Calculated properties

crystal  symmetry  case  functional  remark  result  lab value
Ba<sub>3</sub>Sr<sub>3</sub>Bi<sub>2</sub>SbCl<sub>3</sub>  Cm, no. 8  -  GGA-PBEsol  -  bulk modulus B 21 GPa  -
BaCF  C2/m  -  HSE06  -  ΔH<sub>f</sub> -2.03 eV per atom  -
CuPSe  Pnma, no. 62  -  r²SCAN-L  -  D(E) averaged from about 0.4 eV below to about 0.4 eV above E<sub>F</sub> 0.196 states/eV per atom  -
delta-AuSn  -  Mo dopant on a Sn site, 1 in 16  r²SCAN  -  D(E) averaged from about 0.4 eV below to about 0.4 eV above E<sub>F</sub> 0.361 states/eV per atom; spin polarisation near the Fermi level 7.94 %; net spin magnetization integrated over the cell 3.941 μ_B; maximum local spin moment 3.059 μ_B  -
tantalum nickel germanide (TaNiGe)  Pnma, no. 62  (1 0 0) surface plane, 9.3 Å film  r²SCAN  -  avg. NN distance r<sub>NN</sub> 2.428 Å; film thickness (nucleus to nucleus) 9.086 Å; minimum interatomic distance 2.274 Å  -
namansilite (NaMnSi<sub>2</sub>O<sub>6</sub>)  -  -  r²SCAN  -  volume 10.6 Å³ per atom  volume = 10.60 Å³/atom (diffraction)
indium gallium aluminum nitride (In<sub>2</sub>Ga<sub>3</sub>Al<sub>2</sub>N<sub>7</sub>)  Cm, no. 8  -  GGA-PBEsol  -  ΔH<sub>f</sub> -0.62 eV per atom  -
KMnF3  -  (100) film, about 9 Å thick  LDA  not the ground state  ionization potential 3.90 eV  -
Zr-Ti-Fe compound ZrTi<sub>3</sub>Fe<sub>4</sub>  P4/mmm, no. 123  neutral vacant Fe site, 32-atom cell, from the pure elements  GGA-PBEsol  -  E<sub>form</sub> 1.47 eV  -
Ag<sub>2</sub>CdSiSe<sub>2</sub>Te<sub>2</sub>  Fmm2, no. 42  (1 1 0) surface plane, 15.1 Å film  HSE06  -  avg. NN distance r<sub>NN</sub> 2.477 Å; film thickness (nucleus to nucleus) 16.02 Å; minimum interatomic distance 2.226 Å  -
yttrium palladium germanide (Y<sub>2</sub>PdGe<sub>2</sub>)  P4/mbm, no. 127  neutral Pd antisite on the Ge site, 30-atom cell  r²SCAN  -  D(E) averaged from about 0.4 eV below to about 0.4 eV above E<sub>F</sub> 0.550 states/eV per atom  -
YPtZnAl2  I4mm  neutral Y vacancy, 25-atom cell  HSE06  -  D(E) averaged from about 0.4 eV below to about 0.4 eV above E<sub>F</sub> 0.409 states/eV per atom  -
AgInSeTe  R3m, no. 160  -  LDA  -  calculated energy band gap 0.00 eV  -
V-W-Mo compound VW<sub>5</sub>Mo<sub>6</sub>  Immm, no. 71  -  HSEsol  -  D(E) averaged from about 0.4 eV below to about 0.4 eV above E<sub>F</sub> 0.363 states/eV per atom  -
Cs3RbNa2As2  P3m1  -  r²SCAN  -  effective mass of electrons 0.17 m₀  -
Mn-Fe compound MnFe  R-3m, no. 166  -  PET-OMat-S (machine-learned potential)  -  volume 11.1 Å³ per atom  -
cesium rubidium gallium fluoride (Cs<sub>2</sub>RbGaF<sub>6</sub>)  Fm-3m, no. 225  O dopant on a F site, 1 in 18  GGA-PBEsol  -  substitutional energy 4.08 eV  -
Mn-Al compound MnAl  Pm-3m, no. 221  Ag dopant on an Al site, 1 in 16  PBEsol+DMFT  -  largest long-lived d-shell local moment in the paramagnetic state 2.737 μ_B; largest equal-time local magnetic moment of any d shell 3.080 μ_B  -
Ca<sub>2</sub>GeO<sub>4</sub>  Fddd, no. 70  Sb dopant on a Ge site, 1 in 6  GGA-PBEsol  -  net spin magnetization integrated over the cell 0.987 μ_B; maximum local spin moment 0.137 μ_B  -
Ir-Co compound IrCo  R-3m, no. 166  (10-11) surface plane, 4.5 Å film  r²SCAN  -  calculated energy band gap 0.00 eV  -
Pd-Ni-Au compound PdNiAu<sub>6</sub>  I4/mmm, no. 139  (1 0 0) surface plane, 10.1 Å film  GGA-PBEsol  -  avg. NN distance r<sub>NN</sub> 2.723 Å; film thickness (nucleus to nucleus) 8.093 Å; minimum interatomic distance 2.585 Å  -
mercury iodide (HgI<sub>2</sub>)  -  2D slab  HSEsol  -  ionization potential 7.01 eV  -
Ti-Fe-Pt compound Ti<sub>2</sub>Fe<sub>3</sub>Pt<sub>4</sub>  C2/m, no. 12  (0 0 1) surface plane, 15.3 Å film  r²SCAN  doubtful  surface energy 2.27 J m-2  -
NaScP2S6  Fdd2  -  PET-OMat-S (machine-learned potential)  -  bulk modulus B 15 GPa  -